DFT results

Formula, Space group, System, lab value, Theory, Mean atomic volume [Å^3/atom]
Mg2SnGeO6, R3, -, -, PBEsol, 10.5
Pt3IrAl4, R3, "ε_[0001] = +2%, uniaxial", -, PBE, 14.8
HfZrBr4Cl4, P2, +3% uniaxial strain along [100], -, PBE+D3(BJ), 30.5
Mg3Ag2Se4, P-43m, -, -, PET-OMat-S (machine-learned potential), 25.9
In2GaSbAs2, P3m1, -, -, PBE+D3(BJ), 28.6
TiTa5Ru6, P2/m, pressure: 3 GPa, -, PBEsol, 15.1
SnSiO4, P63mc, -, -, SevenNet-l3i5 (machine-learned potential), 22.8
purple plague (AuAl2), Fm-3m, -, volume = 18.00 Å³/atom (diffraction), PBEsol, 18.1
ordered RbCl0.6Br0.4, Immm, +0.5% (001) biaxial strain, -, MACE-MPA-0 (machine-learned potential), 39.4
BaTaTe3, P63/mmc, pressure: 3 GPa, -, PET-OMAD-S (machine-learned potential), 28.9
InCu3O2, R-3m, +1.2% (0001) biaxial strain, -, PW91, 16.6
CsPbClBr2, P4/mmm, "ε_[100] = -3%, uniaxial", -, PET-OMAD-S (machine-learned potential), 38.0
LuAlSn, Imma, -, -, PBE, 22.7
HfTaMoC3, P-3m1, pressure: 15 GPa, -, PBEsol, 10.6
RuCo2NiSi8, R3m, -3% uniaxial strain along [11-20], -, r2SCAN, 13.1
wurtzite GeC, P63mc, started as wurtzite, -, PBE+D3(BJ), 11.9
omeiite (OsAs2), Pnnm, -, "volume = 16.66 Å³/atom (298 K, diffraction)", LDA, 16.6
Hf3GeO8, Cmmm, -, -, r2SCAN, 10.3
SbNbP2Cl2, P-6m2, pressure: 2 GPa, -, PBE+D3(BJ), 22.4
ZrSe2, Fm-3m, -, -, PBE, 24.0
Cd2OS, P3m1, -, -, PBEsol, 20.0
Nd8Co4O17, C2, -, -, PBE+U, 12.9
rutile SnO2, -, -1.2% (110) biaxial strain, unstrained SnO2 (P42/mnm): volume = 11.91 Å³/atom (diffraction), PBE, 12.5
Mg2TiGeO6, R3, -0.8% (0001) biaxial strain, -, MACE-MPA-0 (machine-learned potential), 10.2